C12H8B2I2 (C2/m): theory against experiment

### Volume
| source | value | notes |
|---|---|---|
| r2SCAN+rVV10 | 12.4 Å³/atom | calculated |
| experiment | 13.15 Å³/atom | 293 K, diffraction |